First-principles data

Mo<sub>2</sub>S<sub>3</sub>Se [P-3m1, no. 164], +1% isotropic strain within the (0001) plane / HSE06@PBE / theoretical band gap 0.99 eV [measured: Mo2S3Se (alloy, P63/mmc): optical gap 1.79 eV (1 layer, photoluminescence)]